Simulation summary

GeSbSe (space group C2/m, No. 12), ultrathin sheet, 1 monolayer
functional: HSEsol
ionization energy: 5.04 eV

ZrTiCoPd (space group P4mm, No. 99), (110) surface plane, thickness t = 4.2 Å
functional: DFT-HSE06
remark: doubtful: it includes the strain energy of another functional's geometry
surface energy: 1.65 J/m2

PtVMoSe₆ (space group Cm, No. 8), ultrathin sheet, thickness of 2 layers
functional: r²SCAN+rVV10+SOC
work function: 5.65 eV

Sc₄AuZnGa₂ (space group R-3m, No. 166), cadmium substitutional on zinc (Cd_Zn), 1 in every 4 substituted
functional: r²SCAN+SOC
density of states within about 0.4 eV of the Fermi level: 0.622 states/eV per atom

Ag₂CuSbSe₄ (space group I-42m, No. 121)
functional: DFT-PBEsol
volume: 25.0 Å³/atom

Ca2MgZnN (space group P4/mmm)
functional: DFT-HSE06
bulk modulus: 55 GPa

Ta₉Zn₂Pd₂₅ (space group C2, No. 5), distant pair
functional: r²SCAN+SOC
density of states within about 0.4 eV of the Fermi level: 0.419 states/eV per atom

In4Ga2As5Sb (space group P1), neutral In vacancy (site 1 of 4), 24-atom cell
functional: DFT-HSE06
theoretical widest gap near the Fermi level: 0.356 eV
theoretical gap between filled and empty levels: 0.000 eV

Ti₂NbP (space group Cmcm, No. 63)
functional: DFT-r2SCAN
elastic Debye temperature: 524.5 K

In₃GaSe₃S (space group Pm, No. 6)
functional: rVV10
remark: doubtful: the gap is so narrow that the bands may be crossed or inverted
theoretical smallest direct gap: 0.096 eV

MnAu₄Ag (space group P4/mmm, No. 123), (101) surface plane, thickness t = 6.3 Å
functional: DFT-PBEsol
remark: not the ground state
work function: 4.93 eV

A15 Nb₃Sn (space group Pm-3n, No. 223), tantalum substitutional on niobium (Ta_Nb), 1 in every 24 substituted
functional: DFT-HSE06
remark: doubtful: the cells may differ in a second way, such as a distortion that only some of them made, so their differences needn't come from the stated change
substitution energy: 0.01 eV

TiNbNi (space group Ima2, No. 46)
functional: DFT-HSE06
remark: doubtful: it includes the strain energy of another functional's geometry
energy of formation: -0.18 eV/atom

CaWO4 (space group I41/amd), (100) surface, 11.0 Å film
functional: DFT-HSE06
ionization energy: 8.64 eV

ilmenite-type MgGeO₃ (space group R-3, No. 148), ruthenium substitutional on germanium (Ru_Ge), 1 in every 8 substituted
functional: DFT-r2SCAN
net spin moment of the cell: 2 μB
largest spin moment on one atom: 1.566 μB

Pd₆CuGa₅ (space group P2/m, No. 10), (001) surface plane, thickness t = 12.3 Å
functional: DFT-HSE06
remark: doubtful: it includes the strain energy of another functional's geometry
surface energy: 1.01 J/m2

MnHgC₄N₄S₄ (space group I-4, No. 82), arsenic substitutional on sulfur (As_S), 1 in every 8 substituted
functional: DFT-PBEsol
substitution energy: 1.69 eV

TiIrPt (space group P63/mmc)
functional: DFT-r2SCAN
volume: 14.9 Å³/atom

Pt₅Ni (space group P-62m, No. 189)
functional: DFT-PBEsol
theoretical band gap: 0.00 eV

SnAs (space group R3m), sheet, 3 layers
functional: r²SCAN+D3(BJ)
theoretical band gap: 0.38 eV

BaAuIn₃ (space group I4mm, No. 107), neutral antisite barium on the indium sublattice (Ba_In) (4-fold site), simulation box of 25 atoms
functional: r²SCAN+D4
density of states within about 0.4 eV of the Fermi level: 0.383 states/eV per atom

VNi₂Ga (space group Fm-3m, No. 225)
functional: DFT-r2SCAN
volume: 11.8 Å³/atom
experiment: volume 12.23 Å³/atom (diffraction)

Ba₄AgZn₃ (space group Pmm2, No. 25), neutral vacancy on the barium sublattice (V_Ba) (next to 7 Zn), 32-atom simulation cell, with respect to the elemental phases
functional: r²SCAN+SOC
remark: doubtful: it includes the strain energy of another functional's geometry
defect formation energy: 1.47 eV

Zr₃Ti₅Si₄ (space group Pm, No. 6)
functional: PET-OMat-S (machine-learned potential)
energy of formation: -0.68 eV/atom